Simulation summary

* MgB2Ge2 in Pnnm: MACE-MPA-0 (machine-learned potential) bulk modulus 88 GPa
* BaCa2F6 in P-3m1: PET-MAD-S 1.6 (machine-learned potential) bulk modulus 74 GPa
* Sr₂PtSO₆ in C2/m: SevenNet-l3i5 (machine-learned potential) bulk modulus 73 GPa
* GaAl₆Sb₇ in R3m: MACE-MPA-0+D3(BJ) (machine-learned potential) bulk modulus 61 GPa
* C in P43212: GGA-PBEsol bulk modulus 418 GPa [experiment: C (diamond, Fd-3m): bulk modulus = 442 GPa (ultrasonic measurement)]
* Pb₆SeTe₅ in C2/m: PET-OMAD-S (machine-learned potential) bulk modulus 44 GPa
* B2 HfRu: GGA-PBEsol bulk modulus 215 GPa
* Zr₄Hf₃N₇ in C2/m: PET-MAD-S 1.6 (machine-learned potential) bulk modulus 215 GPa
* Mn₃S₄ in Fd3̄m: PET-OMat-S (machine-learned potential) (remark: not the ground state) bulk modulus 22 GPa
* TiVO₄ in Pmmm: CHGNet 0.3.0 (machine-learned potential) bulk modulus 184 GPa
* YAlN₂ in R3̄m: GGA-PBEsol bulk modulus 198 GPa
* cubic SrZrO3 in Pm-3m, at 4.5 GPa: GGA-PBEsol bulk modulus 184 GPa [experiment: SrZrO3 (Pnma) at ambient pressure: bulk modulus = 157 GPa (powder, quoted from McKnight et al. and Knight and Bull)]
* γ-GaSe in R3m: LDA bulk modulus 31 GPa [experiment: GaSe (P-6m2): bulk modulus = 28.6 GPa (the Reuss average, which is a lower bound, from measured elastic constants)]
* MoSSe in P3̄m1: PBE+D3(BJ) bulk modulus 58 GPa
* Al₄PN₃ in P4̄3m: GGA-PBE bulk modulus 149 GPa
* InTe in P6₃/mmc, fixed InSe cell: PBE+D3(BJ) bulk modulus 59 GPa [experiment: InTe (I4/mcm): bulk modulus = 28.7 GPa (high-pressure diffraction)]
* cubic CsGeCl₃ in Pm3̄m: PET-OMat-S (machine-learned potential) bulk modulus 27 GPa
* HfWO4 in P4/mmm: BLYP bulk modulus 249 GPa
* GaAlAsBi in Pmm2: GGA-PBE bulk modulus 48 GPa
* HfNbO₄ in I4̄m2: SevenNet-l3i5 (machine-learned potential) bulk modulus 175 GPa
* La₂ScGaO₆ in P2₁/c, fixed La₂ScInO₆ cell: MACE-MPA-0 (machine-learned potential) bulk modulus 102 GPa
* CsRbNaScF₆ in P4/nmm: PET-MAD-S 1.6 (machine-learned potential) bulk modulus 42 GPa
* AlAgO₃ in Pm3̄m: GGA-PBEsol bulk modulus 158 GPa
* AlCo in Pm3̄m, fixed SiCo cell: MACE-MPA-0 (machine-learned potential) bulk modulus 295 GPa [experiment: unstrained AlCo (CsCl type, Pm-3m): bulk modulus = 162 GPa]
* Pt2PbSi in Pmc21: PET-MAD-S 1.6 (machine-learned potential) bulk modulus 117 GPa
* Pt₃Ag₂Cu₇ in P4̄m2: PET-OMat-S (machine-learned potential) bulk modulus 156 GPa
* Ba2ZnSeO6 in Fm-3m: GGA-PBE bulk modulus 115 GPa
* wurtzite CdTe: PET-OMAD-S (machine-learned potential) bulk modulus 41 GPa [experiment: CdTe (F-43m): bulk modulus = 42.1 GPa]
* CdHgZn₂S₄ in P3m1, P3m1 ordering, 30% unlike pairs: Stillinger-Weber (force field) bulk modulus 82 GPa
* L12 Fe₃Pt in Pm3̄m: MACE-MPA-0 (machine-learned potential) bulk modulus 168 GPa
* Pt3Ag in Pm-3m, on the lattice of Pt3Zn: r²SCAN bulk modulus 298 GPa
* Al₁₂P₆As₃BiSb₂ in P1: PET-OMat-S+D3(BJ) (machine-learned potential) bulk modulus 71 GPa